r2SCAN run on Y2Ag2Te (P-6m2) finished: ΔH_f = -0.70 eV per atom
HSE06 run on O₂PbTiZr (Cmcm) (remark: doubtful: the cell isn't fully relaxed) finished: density of states within about 0.2 eV of the Fermi energy = 0.196 states/eV per atom, DOS spin polarization near E_F = 38.36 %, largest local spin magnetic moment μ_spin = 0.896 μ_B
r2SCAN run on ordered K₀.₅Na₀.₅PbBr₃ (R3), uniaxial [11̄00] strain of +1.6% finished: static dielectric constant = 18.9
PBEsol run on CuSiY (P6̄2m) finished: compression modulus = 105 GPa
PET-MAD-S 1.6+D3(BJ) (machine-learned potential) run on layered LiNbO₂, uniaxial [112̄0] strain of +1% finished: total energy per atom referenced to zero strain = 1.023 meV/atom, applied uniaxial stress (σ > 0 for tension) = 3.439 GPa
HSE03 run on MgMoSe4 (C2/c), -1.5% biaxial strain in the (010) plane finished: computed bandgap = 0.00 eV
r2SCAN+D3(BJ) run on ordered Ti₂Sn₀.₅Ge₀.₅AsTe₂ (I4̄2m), at 1.5 GPa (remark: without LO-TO splitting) finished: maximum zone-center phonon frequency (no LO-TO splitting) = 280 cm^-1
LDA run on BGa₄P₄Sb (R3m), at 6 GPa finished: density of states within about 0.2 eV of the Fermi energy = 0.110 states/eV per atom
PET-MAD-S 1.6 (machine-learned potential) run on C₄HfMo₂V (I4/mmm) finished: ΔH_f = -0.35 eV per atom
SevenNet-0+D3(BJ) (machine-learned potential) run on spinel Ga₂O₄Zn, uniaxial [110] strain of +3% (remark: without LO-TO splitting) finished: maximum zone-center phonon frequency (no LO-TO splitting) = 663 cm^-1; vs lab value: unstrained Ga2O4Zn (Fd-3m): highest zone-centre phonon = 706 cm⁻¹ (powder, Raman)
PBEsol run on KNaO (R3m) finished: static dielectric constant = 7.5
r2SCAN run on Al₂As₂BiIn (P3m1), with the lattice vectors of InAl₂As₂Sb finished: mean nearest-neighbor separation = 2.501 Å, ⟨d_NN⟩ (Bi site, 4-fold coordination) = 2.701 Å
WC run on C₃NbTaTi₂ (R3m) (remark: doubtful: it includes the strain energy of another functional's geometry) finished: ΔH_f = -0.78 eV per atom
mBEEF run on Ge₂Si₂TaTi (Amm2) finished: mean atomic volume = 14.9 Å^3/atom
HSE06 run on MoPdZr₄ (P4/mmm) (remark: doubtful: it includes the strain energy of another functional's geometry) finished: ΔH_f = -0.21 eV per atom
mBEEF run on Se₃Sn₂ (P3̄m1) finished: density of states within about 0.2 eV of the Fermi energy = 0.455 states/eV per atom